According to r2SCAN, tetragonal AgIn8 [I4/mmm, tetragonal] (at a pressure of 2 GPa) has a cell volume per atom of 24.0 Å3/atom.
According to HSE06, cubic Cs2InBiBr6 [Fm-3m, cubic] (under biaxial strain of +1% in the (001) plane) has a cell volume per atom of 43.0 Å3/atom.
At the PBEsol level, monoclinic Sn3Se4 [C2/m, monoclinic] (under biaxial strain of -3% in the (001) plane) shows a cell volume per atom of 26.6 Å3/atom.
According to SOGGA, MgCd3Se3Te [Pmm2] (+1% biaxial strain in the (001) plane) has a cell volume per atom of 23.1 Å3/atom.
As measured, Te (P3121) at ambient pressure has a volume of 33.94 Å³/atom (diffraction). At the PBEsol+D3(BJ) level, cubic Te [Pm-3m, cubic] (at a pressure of 1.5 GPa) shows a cell volume per atom of 29.3 Å3/atom.
At the CHGNet 0.3.0 (machine-learned potential) level, tetragonal Al2PAs [P-4m2, tetragonal] shows a cell volume per atom of 22.1 Å3/atom.
Experimentally, Y2O3 (Ia-3) has a volume of 14.81 Å³/atom (diffraction). At the r2SCAN level, Gd2S3-type Y2O3 shows a cell volume per atom of 12.8 Å3/atom.
At the vdW-DF-cx level, MgZrPdAg [F-43m] shows a cell volume per atom of 17.9 Å3/atom.